Cu2GeS2Se (Imm2); HSE (remark: doubtful); calculated smallest direct gap: 0.749 eV
ZnMgO2 (R-3m), uniaxially strained by +0.8% along [0001]; MVS; calculated smallest direct gap: 3.168 eV; vs measured: ZnMgO2 (alloy, P63mc): band gap = 4.5 eV (film)
fluorite ThO2, at 9 GPa; mTASK; calculated smallest direct gap: 6.233 eV; vs measured: ThO2 (fluorite, Fm-3m) at ambient pressure: band gap = 6.0 eV
Al2TlIn2Sb5 (Imm2), at 6 GPa; r2SCAN0; calculated smallest direct gap: 1.968 eV
ZnCdS2 (P-4m2), uniaxially strained by +1.6% along [001]; LDA; calculated smallest direct gap: 1.133 eV
MgPbSn2S3Se (Pm); HSE; calculated smallest direct gap: 0.216 eV
AlNO4 (I-4); WC; calculated smallest direct gap: 6.537 eV
AuScS2 (R-3m); r²SCAN; calculated smallest direct gap: 2.221 eV
Bi2Ru3Ti2 (R3m), using the Ti2Ru3Sb2 cell parameters; optB88-vdW; calculated smallest direct gap: 0.834 eV
HgCdMg2Te4 (I-4); HSE; calculated smallest direct gap: 1.932 eV; hole mass (harmonic mean over directions): 0.303 m_e; shear modulus (Hill average): 14.16 GPa; Young's modulus (Hill average): 37.82 GPa; elastic constant C11: 49.65 GPa; elastic constant C12: 32.40 GPa
HgCdS2 (I-42d), (100) in-plane biaxial strain of +1%; r²SCAN; calculated smallest direct gap: 0.588 eV
KIrS2 (P-3m1), on the lattice of KIrSe2; r²SCAN; calculated smallest direct gap: 1.625 eV